## Cu2GaInO4 (space group #164), neutral indium self-interstitial (In_i), 32-atom cell, from the pure elements
WC results
remark: doubtful: it includes the strain energy of another functional's geometry
ΔE_f: 3.03 eV

## HfSi4Ti3 (space group #6), zirconium-for-hafnium substitution (ZrHf), 1 in 4
PBE results
a-axis length: 5.085 Å
cell length b: 3.679 Å
unit cell dimension c: 6.652 Å
average distance from the dopant site to its 7 nearest neighbors: 2.714 Å
volume change per atom: 0.252 %

## CuO3Sr2 (space group #71), neutral strontium vacancy (VSr), 30-atom cell, from the pure elements
PBE results
ΔE_f: 5.61 eV

## 2H-Te2W, two-dimensional (2D) nanosheet, 2 layers
HSE06@PBE results
theoretical bandgap: 1.34 eV
experiment: Te2W (1T', 6-layer polytype): band gap 0.06 eV (quantum spin Hall monolayer on bilayer graphene/6H-SiC, ARPES)

## CuAu-ordered InGaP2 (space group P-4m2)
PBE0@PBE results
theoretical bandgap: 2.39 eV
experiment: InGaP2 (alloy, F-43m): band gap 1.9 eV (295 K)

## AsCo2S2Sb (space group #4)
PBE results
heat of formation: -0.36 eV atom⁻¹

## PdSn4 (space group #68)
LDA results
atomic volume: 23.4 Å³ per atom
experiment: volume 23.55 Å³/atom (diffraction)

## InGaZnO4 (space group R3m), (11-20) surface, 6.6 Å film
revPBE+D3 results
CBM depth below vacuum: 4.37 eV